L12 Ni3Ge by GGA-PBEsol => average band velocity magnitude at EF 1.442 10⁵ m/s, isotropic shear modulus μ (Hill approximation) 98.54 GPa, Hill-averaged Young's modulus 256.8 GPa, elastic stiffness c11 313.8 GPa, elastic stiffness c12 169.2 GPa, elastic stiffness c44 121.2 GPa [experiment: C11 263 GPa (single crystal), C12 143 GPa (L12), C44 103 GPa (L12)]
TiNbCu2 (space group P-6m2) by WC (remark: doubtful) => average band velocity magnitude at EF 2.626 10⁵ m/s
MoRu3 (space group No. 221) by GGA-PBEsol (remark: doubtful) => average band velocity magnitude at EF 5.127 10⁵ m/s
L10 AuPd (space group No. 123) by GGA-PBEsol => average band velocity magnitude at EF 5.074 10⁵ m/s, isotropic shear modulus μ (Hill approximation) 48.69 GPa, Hill-averaged Young's modulus 134.6 GPa, elastic stiffness c11 257.1 GPa, elastic stiffness c12 138.8 GPa, elastic stiffness c13 173.4 GPa
Ag, -0.75% biaxial strain in the (001) plane by GGA-PBEsol => average band velocity magnitude at EF 14.13 10⁵ m/s, Drude plasma energy ħω_p averaged over directions 9.204 eV, bare in-plane plasma frequency ωp,ab 9.201 eV, Drude plasma energy ħω_p along the c axis 9.209 eV, direction-averaged ρλ 8.361 10⁻¹⁶ Ω m², in-plane ρ0 × λ (⊥ c) 8.380 10⁻¹⁶ Ω m² [experiment: unstrained Ag (Fm-3m): plasma energy 9 eV, plasma energy 9.2 eV (Drude plasma energy), plasma energy 9.02 eV (Drude fit to optical data)]
In2NSb (space group No. 160) by GGA-PBEsol (remark: doubtful) => average band velocity magnitude at EF 4.989 10⁵ m/s
nickeline (NiAs) (space group P63/mmc) by DFT-LDA (remark: doubtful) => average band velocity magnitude at EF 5.363 10⁵ m/s
hexagonal close-packed Re, +3% biaxial strain in the (10-10) plane by GGA-PBE (remark: doubtful) => average band velocity magnitude at EF 4.844 10⁵ m/s
α-Ta2C (space group No. 164) by GGA-PBE (remark: doubtful) => average band velocity magnitude at EF 4.060 10⁵ m/s
B2 RuZr (space group No. 221), +3% biaxial strain in the (001) plane, other dimensions held by r²SCAN (remark: doubtful) => average band velocity magnitude at EF 5.982 10⁵ m/s
WRe (space group Pm-3m) by r²SCAN (remark: doubtful) => average band velocity magnitude at EF 6.445 10⁵ m/s
B2 AlCo, -1% uniaxial strain along [001] by GGA-PBEsol (remark: doubtful) => average band velocity magnitude at EF 2.940 10⁵ m/s
AuCu3-type In3Y by GGA-PBEsol => average band velocity magnitude at EF 6.421 10⁵ m/s, isotropic shear modulus μ (Hill approximation) 30.32 GPa, Hill-averaged Young's modulus 78.30 GPa, elastic stiffness c11 99.91 GPa, elastic stiffness c12 43.83 GPa, elastic stiffness c44 31.94 GPa
TlCa (space group No. 221), on the lattice of CaHg by WC (remark: doubtful) => average band velocity magnitude at EF 9.514 10⁵ m/s
L12 Ni3Si, at 6 GPa by r²SCAN => average band velocity magnitude at EF 1.745 10⁵ m/s, Drude plasma energy ħω_p averaged over directions 2.011 eV, direction-averaged ρλ 22.35 10⁻¹⁶ Ω m²
Mo3W (space group No. 123) by GGA-PBE => average band velocity magnitude at EF 4.681 10⁵ m/s
L12 ScGa3 (space group Pm-3m) by WC (remark: doubtful) => average band velocity magnitude at EF 6.222 10⁵ m/s
AlRh (space group No. 194) by DFT-LDA (remark: doubtful) => average band velocity magnitude at EF 5.210 10⁵ m/s
CsCl-type LiAg (space group Pm-3m) by PBE+D3(BJ) (remark: doubtful) => average band velocity magnitude at EF 8.648 10⁵ m/s
B2 AlIr (space group No. 221), -1% biaxial strain in the (001) plane by optB86b-vdW (remark: doubtful) => average band velocity magnitude at EF 3.647 10⁵ m/s
AuAg (space group No. 156) by PW91 (remark: doubtful) => average band velocity magnitude at EF 12.96 10⁵ m/s
Ti2CuRh (space group No. 123), on the lattice of RhCuAl2 by WC (remark: doubtful) => average band velocity magnitude at EF 2.525 10⁵ m/s
MoNi (space group No. 221), on the lattice of WMo by GGA-PBEsol (remark: doubtful) => average band velocity magnitude at EF 2.712 10⁵ m/s
AlZn (space group No. 227) by RPBE+SOC => average band velocity magnitude at EF 13.10 10⁵ m/s
In3La (space group No. 221), +4.5% uniaxial strain along [110] by revPBE (remark: doubtful) => average band velocity magnitude at EF 5.681 10⁵ m/s
AuCu3-type Pd3La by GGA-PBEsol (remark: doubtful) => average band velocity magnitude at EF 7.404 10⁵ m/s
BaSi (space group No. 63) by GGA-PBEsol (remark: doubtful) => average band velocity magnitude at EF 2.806 10⁵ m/s
Ag2AuSb (space group No. 156) by RPBE (remark: doubtful) => average band velocity magnitude at EF 10.47 10⁵ m/s
CdTi2 (space group No. 139) by GGA-PBE (remark: doubtful) => average band velocity magnitude at EF 2.470 10⁵ m/s
cubic ReO3 (space group Pm-3m), -2.25% uniaxial strain along [110] by r²SCAN => average band velocity magnitude at EF 8.920 10⁵ m/s, Drude plasma energy ħω_p averaged over directions 5.909 eV, direction-averaged ρλ 12.84 10⁻¹⁶ Ω m², energy relative to the unstrained structure 5.140 meV per atom, tension-positive uniaxial stress -5.523 GPa [experiment: unstrained ReO3 (Pm-3m): plasma energy 5.5 eV]
TaP (space group No. 194) by GGA-PBEsol (remark: doubtful) => average band velocity magnitude at EF 3.866 10⁵ m/s
CuAu I by GGA-PBEsol (remark: doubtful) => average band velocity magnitude at EF 9.928 10⁵ m/s